Computed values

Hf3 Si1 (space group Pmmn, orthorhombic)
functional: GGA-PBEsol
cell volume per atom: 18.8 Å3/atom

Au1 Cs1 Hg1 Te2 (space group Cmme, orthorhombic)
functional: WC
remark: doubtful: it relaxed to a cell whose proportions differ from the given one's by over 8%
cell volume per atom: 33.0 Å3/atom

B2 Br3 I3 (space group Pm, monoclinic), under 6 GPa pressure
functional: MACE-MPA-0+D3(BJ) (machine-learned potential)
cell volume per atom: 26.9 Å3/atom

Ru2 Y1 Zn3 (space group P6/mmm, hexagonal)
functional: r²SCAN
cell volume per atom: 16.4 Å3/atom

As2 Ni4 P2 Pd1 Rh3 (space group Amm2, orthorhombic)
functional: r²SCAN
cell volume per atom: 12.7 Å3/atom

Fe2In (space group P-3m1)
functional: PET-OMat-S (machine-learned potential)
cell volume per atom: 14.8 Å3/atom

H6 Rb3 Rh1 (space group Fm$\bar{3}$m, cubic), under 3 GPa pressure
functional: r²SCAN
cell volume per atom: 14.9 Å3/atom

Al5 Co2 Ti1 (space group P2/m, monoclinic)
functional: r²SCAN
cell volume per atom: 13.7 Å3/atom

KBaP (space group F-43m), +2.4% biaxial strain in the (110) plane
functional: HSE
cell volume per atom: 38.1 Å3/atom

K2BaPtO4 (space group I-4m2), +1% biaxial strain in the (001) plane
functional: r²SCAN
cell volume per atom: 17.6 Å3/atom

Ag3 Ca2 Ga1 (space group R$\bar{3}$m, rhombohedral)
functional: HSE
cell volume per atom: 22.2 Å3/atom

Bi1 O2 Y2 (space group I4/mmm, tetragonal), [100] axis strained uniaxially by +2.4%
functional: r²SCAN
cell volume per atom: 20.3 Å3/atom

calcium dioxide (CaO$_{2}$) (space group I4$_{1}$/amd, tetragonal)
functional: GGA-PBEsol
cell volume per atom: 16.4 Å3/atom

Cr4 Mo1 Ta5 (space group P4/mmm, tetragonal)
functional: GGA-PBEsol
cell volume per atom: 14.8 Å3/atom

Ni3 Ti2 (space group Cmcm, orthorhombic)
functional: PET-OMat-S (machine-learned potential)
cell volume per atom: 12.9 Å3/atom

AgCO3 (space group R-3c)
functional: GGA-PBEsol
cell volume per atom: 11.2 Å3/atom

Li1 Se1 (space group P6$_{3}$/mmc, hexagonal)
functional: CAM-B3LYP
cell volume per atom: 19.7 Å3/atom

Al2 Mg3 O6 (space group R3m, rhombohedral)
functional: r²SCAN
cell volume per atom: 10.4 Å3/atom

Cu3 Ir4 (space group I4/mmm, tetragonal)
functional: MACE-MPA-0 (machine-learned potential)
cell volume per atom: 13.5 Å3/atom

Sn2 Te3 (space group R$\bar{3}$m, rhombohedral), -1.5% isotropic strain within the (0001) plane
functional: DFT-LDA
cell volume per atom: 30.2 Å3/atom

Cu4 Ni3 Rh1 (space group I4/mmm, tetragonal), under 5 GPa pressure
functional: GGA-PBEsol
cell volume per atom: 11.0 Å3/atom

In1 Nb1 Ru2 (space group Fm$\bar{3}$m, cubic)
functional: r²SCAN
cell volume per atom: 16.0 Å3/atom

Ga1 O4 Sc1 Zn1 (space group R3m, rhombohedral), -1.2% isotropic strain within the (0001) plane
functional: GGA-PBEsol
cell volume per atom: 11.1 Å3/atom

B3 Co6 Ge1 Hf3 Si2 (space group Fmm2, orthorhombic)
functional: r2SCAN+rVV10+SOC
cell volume per atom: 11.6 Å3/atom

LiMgAsO4 (space group I-4)
functional: TM
cell volume per atom: 12.9 Å3/atom

Ge1 Sc4 Se3 (space group P2/c, monoclinic)
functional: r²SCAN
cell volume per atom: 20.7 Å3/atom

Ir1 O4 W1 (space group Cmmm, orthorhombic), -0.5% isotropic strain within the (100) plane
functional: r²SCAN
cell volume per atom: 11.1 Å3/atom

Al2 Ga2 N7 Sc3 (space group R3m, rhombohedral)
functional: PET-OMat-S (machine-learned potential)
cell volume per atom: 10.1 Å3/atom

Co1 Mn1 (space group P4/mmm, tetragonal)
functional: GGA-PBEsol
remark: not the ground state
cell volume per atom: 10.1 Å3/atom

Fe3 Sn1 (space group P6$_{3}$/mmc, hexagonal), -0.5% isotropic strain within the (10$\bar{1}$0) plane
functional: HSEsol
remark: doubtful
cell volume per atom: 14.1 Å3/atom
experimental value: unstrained Fe3 Sn1 (P63/mmc): volume 13.98 Å³/atom (diffraction)

Nb1 O5 Ta1 (space group Cm, monoclinic)
functional: MACE-MPA-0 (machine-learned potential)
cell volume per atom: 19.2 Å3/atom

Ag2 Br4 K1 Rb5 (space group C2/m, monoclinic)
functional: HSE
cell volume per atom: 44.2 Å3/atom